Simulation summary

PET-OMat-S (machine-learned potential) run on Zn₅Hg₃S₈ [#6] finished: volume = 22.6 Å3/atom
vdW-DF-cx run on Na₂Se₃ [#36] finished: volume = 24.1 Å3/atom
DFT (LDA) run on tungstenite (WS₂) [#194] finished: volume = 17.1 Å3/atom [observed: volume = 17.68 Å³/atom (diffraction)]
PW91 run on AgHgLi6 [P4/mmm] finished: volume = 16.5 Å3/atom
DFT-PBE run on K6ZnSe4 [P63mc] finished: volume = 33.4 Å3/atom
DFT-PBEsol run on AuMgF₃ [#221] finished: volume = 12.1 Å3/atom
DFT-PBEsol run on Ru₂MoW₃ [#38] finished: volume = 15.0 Å3/atom
DFT-PBE run on TiZrGe₂ [#166] finished: volume = 19.0 Å3/atom